Computed values

## Cd2SeTe (Pmn21)
SevenNet-0 (machine-learned potential) results
average volume per atom: 33 Å³/atom

## Zn2CdO3 (P6_3mc)
PET-OMAD-S (machine-learned potential) results
average volume per atom: 13 Å³/atom

## Hf3Ge3N8 (R3)
PET-OMAD-S (machine-learned potential) results
average volume per atom: 13 Å³/atom

## ZrHf2O6 (Immm)
GGA-PBEsol results
average volume per atom: 11 Å³/atom

## Al3B2P2As3 (R3m), -1% biaxial strain in the (11-20) plane
GGA-PBE results
average volume per atom: 18 Å³/atom

## ordered W0.5Mo0.5SSe (P3m1), -1% biaxial strain in the (0001) plane
PET-OMat-S+D3(BJ) (machine-learned potential) results
average volume per atom: 18 Å³/atom

## SnSi2O6 (C2), +1.5% biaxial strain in the (001) plane
rigid-ion Morse (force field) results
average volume per atom: 15 Å³/atom

## PbCd2SeTe2 (Imm2), at 4 GPa
SevenNet-0 (machine-learned potential) results
average volume per atom: 34 Å³/atom

## InGaO3 (Cm), +3% uniaxial strain along [010]
PBE+D3 results
average volume per atom: 13 Å³/atom
experiment: unstrained InGaO3 (P63/mmc): volume = 11.42 Å³/atom (diffraction)

## HgNaSb (P6_3/mmc)
GGA-PBEsol results
average volume per atom: 29 Å³/atom

## SnPbTl2ICl5 (Pmmm)
PET-MAD-S 1.6+D3(BJ) (machine-learned potential) results
average volume per atom: 36 Å³/atom

## CdTeMoO6 (P-42_1m), +2% biaxial strain in the (001) plane
r2SCAN+rVV10 results
average volume per atom: 14 Å³/atom
experiment: unstrained CdTeMoO6 (P-421m): volume = 14.05 Å³/atom (diffraction)